DFT results

With DFT-PBEsol, we obtain for O replacing N (site 1 of 2) in beta-germanium nitride (P6₃/m, hexagonal) (x_O = 6.25%) a length of lattice vector a of 8.096 Å, a cell length c of 3.109 Å, an average bond length at the dopant site (3 nearest neighbors) of 1.917 Å and a change in average atomic volume of 1.721 %.

With DFT-PBEsol, we obtain for trigonal Zn₃S₂Se (P3m1, trigonal) a length of lattice vector a of 3.850 Å, a cell length c of 9.441 Å, a crystal density of 4.647 g cm⁻³, a ⟨dNN⟩ of 2.335 Å and a min. internuclear distance of 2.312 Å.

Calculations on Se substituting for S (site 1 of 3) in Pb3Sn2S5 (C2/m) (1 in 15) with DFT-r2SCAN (remark: doubtful: the cells may differ in a second way, such as a distortion that only some of them made, so their differences needn't come from the stated change) yield a length of lattice vector a of 13.91 Å, a lattice parameter b of 4.184 Å, a cell length c of 10.36 Å, an average bond length at the dopant site (6 nearest neighbors) of 3.044 Å and a change in average atomic volume of 2.042 %.

Calculations on In3Ga4AlP8 (Pm) with DFT-PBE yield a length of lattice vector a of 6.961 Å, a lattice parameter b of 4.007 Å and a cell length c of 13.30 Å.

With DFT-r2SCAN, we obtain for C substituting for B in YRu3B2 (P6/mmm) (8.33% C) a length of lattice vector a of 5.484 Å, a cell length c of 3.008 Å, an average bond length at the dopant site (6 nearest neighbors) of 2.131 Å and a change in average atomic volume of -0.320 %.

Calculations on monoclinic AgIn (C2/m, monoclinic) with DFT-PBE yield a length of lattice vector a of 5.199 Å, a lattice parameter b of 3.588 Å, a cell length c of 4.964 Å, a crystal density of 8.511 g cm⁻³, a ⟨dNN⟩ of 2.909 Å and a conventional unit-cell parameter β of 110.2 degrees.

With rVV10, we obtain for tetragonal ordered Sn₀.₅Ge₀.₅O (P4/nmm, tetragonal) a length of lattice vector a of 3.778 Å and a cell length c of 9.430 Å.

With DFT-r2SCAN, we obtain for orthorhombic K₂Au₃ (Immm, orthorhombic) a length of lattice vector a of 4.905 Å, a lattice parameter b of 5.498 Å, a cell length c of 10.04 Å, a crystal density of 8.211 g cm⁻³, a ⟨dNN⟩ of 2.992 Å and a min. internuclear distance of 2.705 Å. Experimentally, it has a = 4.875, b = 5.454, c = 10.004 Å (single crystal, 291 K, single-crystal X-ray diffraction, on the paper's own axes).